Computed values

PBEsol run on Fe5Co3 (space group Cmmm) finished: density of states within about 0.2 eV of the Fermi energy = 0.638 states/eV per atom, spin polarisation of the electronic states near the Fermi level = -47.46 %, highest spin magnetic moment among all atomic sites = 2.663 Bohr magnetons
PBEsol run on w-boron nitride, -2.25% biaxial (0001) strain at constant perpendicular cell length (remark: without LO-TO splitting) finished: ω_max(Γ) = 1149 cm^-1 [observed: unstrained BN (hexagonal, AA' stacking, P63/mmc): highest zone-centre phonon = 1367 cm⁻¹ (infrared spectroscopy)]
RPBE run on trigonal Ni2NCl (space group #156) finished: theoretical VBM–CBM gap = 0.0 eV
PBEsol run on orthorhombic Ag3NaS2 (space group #72) finished: theoretical minimum direct band gap = 1.516 eV
LDA run on AgInNF (space group P3m1) (remark: doubtful: it includes the strain energy of another functional's geometry) finished: enthalpy of formation = -0.2 eV/atom
PBE run on orthorhombic KCuZrS3 (space group #63), (100)-plane biaxial strain: +2% finished: first-shell S bond distance (max.) = 2.668 angstrom, lattice strain Δd/d0 of the (100) planes = -0.510 %
LDA run on orthorhombic Cr2AsBr2I (space group #25) (remark: without LO-TO splitting) finished: ω_max(Γ) = 267 cm^-1
MACE-MPA-0+D3(BJ) (machine-learned potential) run on rhombohedral In5As3Sb2 (space group #160) finished: enthalpy of formation = -0.1 eV/atom
PBE+D3(BJ) run on monoclinic LuNbP2I2 (space group #6), (100)-plane biaxial strain: +1.5% finished: first-shell I bond distance (max.) = 3.127 angstrom, lattice strain Δd/d0 of the (100) planes = -0.637 %
PBE run on niobium diselenide, isolated sheet, uniaxial strain εyy = +0.5%, y in-plane and ⊥ shortest lattice vector finished: average nearest-neighbor distance = 2.615 angstrom, thickness d from the bottommost to the topmost atom = 3.354 angstrom, min. Se–1NN distance = 2.615 angstrom, first-shell Se bond distance (max.) = 2.619 angstrom, transverse in-plane strain ε_trans = -0.169 %
PBE run on cubic PdCuAuGe (space group #216), at 5 GPa finished: theoretical VBM–CBM gap = 0.0 eV
PBE run on Sc3In3AlN7 (space group Cm) finished: effective mass of electrons = 0.48 m_e